First-principles data

According to SevenNet-0 (machine-learned potential), nine-layer rhombohedral BaRuO3 (biaxial ε∥ = +1%, (0001) plane) has a strain energy per atom of 1.516 meV/atom and a mean in-plane normal stress in the tension-positive convention of 1.676 GPa.
At the hybrid DFT (HSE06) level, ZrB12 (Fm-3m) (biaxial ε∥ = +2.4%, (111) plane) shows a cell volume per atom of 8 Å3/atom. Experiment gives unstrained ZrB12 (Fm-3m) a volume of 7.81 Å³/atom (140 K, diffraction).
At the vdW-DF-cx level, La2CI2 (P-3m1) shows a bulk modulus of 32 GPa.
According to rev-vdW-DF2, AgC2Se2O6F6 (P-1) (constrained to the AgC2S2O6F6 lattice) has a N(E) within ~0.4 eV of EF of 0.165 states/eV per atom.
At the hybrid DFT (HSE06) level, LaGa2 (P6/mmm) (-2% uniaxial deformation along [1-100]) shows a lowest zone-centre optic mode frequency (negative when imaginary) of 63.70 cm-1.
At the HSE06+D3(BJ) level, C18Br6 (Fdd2) (remark: without LO-TO splitting) shows a top zone-centre optical mode of 2272 cm-1.
At the optB88-vdW level, HfRh4Ag2Si (P4/mmm) shows a cell volume per atom of 15 Å3/atom.
According to HLE17, C26H10F2N4S2 (P-1) (remark: doubtful) has a directional harmonic mean hole mass ⟨1/mh*⟩⁻¹ of 2.486 m_e.
According to DFT (r2SCAN), YGaI2Cl2 (P-1) (biaxial ε∥ = +2%, (001) plane) (remark: doubtful) has an average electron effective mass of 1.34 m_e.
At the BEEF-vdW level, BaSrHgSn (F-43m) shows a ΔHf of -0.6 eV atom⁻¹.
At the HLE17 level, FePt6Ni (P4/mmm) (biaxial ε∥ = +4.5%, (001) plane) shows a N(E) within ~0.4 eV of EF of 1.173 states/eV per atom, an electron spin polarization in an energy window around EF of -24.23 % and a maximum local spin moment of 3.399 Bohr magnetons.
At the DFT (r2SCAN) level, CoNiV2Sb4 (P-3m1) shows a N(E) within ~0.2 eV of EF of 0.733 states/eV per atom.
According to LAK, PNbO4 (C2/c) has a median optical transition energy E_med of 6.831 eV.
At the PET-OMat-S (machine-learned potential) level, In2Ga5P3As4 (R3m) (under 3 GPa) shows a cell volume per atom of 23 Å3/atom.
At the MACE-MPA-0 (machine-learned potential) level, YRh2GeP (I4mm) shows a cell volume per atom of 17 Å3/atom.
At the MACE-MPA-0 (machine-learned potential) level, tetragonal CaTiO3 (I4/mcm) (+1.5% uniaxial strain along [110], other dimensions held) shows a strain energy per atom of 2.330 meV/atom and a stress along the uniaxial loading direction (positive for tension) of 4.249 GPa.